First-principles data

[LDA] rhombohedral TlGaF6 (R-3, No. 148): volume = 12 Å³/atom
[PET-MAD-S 1.6 (machine-learned potential)] tetragonal SrAgSi3 (I4mm, No. 107), (110) biaxial strain, ε = -1.2%: volume = 20 Å³/atom
[PET-MAD-S 1.6 (machine-learned potential)] cubic HgNi (Pm-3m, No. 221): volume = 15 Å³/atom [experiment: HgNi (P4/mmm): volume = 13.98 Å³/atom (diffraction)]
[r2SCAN+D3(BJ)] monoclinic HfSnS4 (Cm, No. 8): volume = 23 Å³/atom